{"compound": "Ti4GeSi7", "space_group": "C2", "system": "-2.4% uniaxial strain along [010]", "method": "PET-MAD-S 1.6 (machine-learned potential)", "energy relative to the unstrained structure [meV atom⁻¹]": 6.755, "σ_uniaxial (tensile > 0) [GPa]": -6.594}
{"compound": "rock-salt PbTe", "space_group": "Fm-3m", "method": "DFT (PBE)", "average volume per atom [A^3/atom]": 35, "experiment": "volume = 33.61 Å³/atom (298 K, diffraction)"}